DFT results

compound & symmetry & case & method & mean atomic volume [Å³/atom] & expt. \\
\hline
In6P5As & Pmm2, orthorhombic & - & DFT-PBEsol & 25.8 & - \\
L1₂-ordered Pt3Ag & - & - & SevenNet-l3i5 (machine-learned potential) & 16.1 & volume 14.83 Å³/atom (diffraction) \\
orthorhombic tridymite (SiO2) & C2221 & +1% biaxial strain in the (001) plane & non-SCC DFTB (tight binding) & 14.2 & unstrained SiO2 (C2221): volume 15.08 Å³/atom (diffraction) \\
BaLaNO & R3m, rhombohedral & - & DFT-r2SCAN & 19.9 & - \\
ordered Cd0.8Zn0.2Se0.2Te0.8 & R3m, rhombohedral & - & r2SCAN+rVV10 & 32.0 & - \\
4H-SnS2 & - & at 4.5 GPa & rev-vdW-DF2 & 20.8 & - \\
Cu2Ti & Cmcm, orthorhombic & - & BEEF-vdW & 13.7 & - \\
C2H6Zn & P2_1/c, monoclinic & at 0.5 GPa & PET-OMat-S+D3(BJ) (machine-learned potential) & 9.2 & - \\
YInGe2O7 & C2, monoclinic & +2% (001) biaxial strain & r2SCAN+rVV10+SOC & 13.5 & - \\
TaAlW2 & Fm-3m & - & DFT (LDA) & 15.4 & - \\
GeSi8C & R3m, rhombohedral & at 16 GPa & SG4 & 15.9 & - \\
TaMo3Ni2 & Fmm2, orthorhombic & - & EAM (force field) & 14.4 & - \\
BePb2Sn3Te6 & C2/m & - & DFT-r2SCAN & 32.1 & - \\
Ti2Pt2NiCuAl2 & P-4m2, tetragonal & under uniaxial strain of -3% in the [001] direction & HSEsol & 13.7 & - \\
Ca2Rh2Mg & Immm & - & DFT-PBEsol & 20.8 & - \\
wurtzite ZnTe & P6_3mc, hexagonal & +3% (11-20) biaxial strain & PBEsol+D3(BJ) & 28.8 & unstrained ZnTe (P63mc): volume 27.59 Å³/atom (diffraction) \\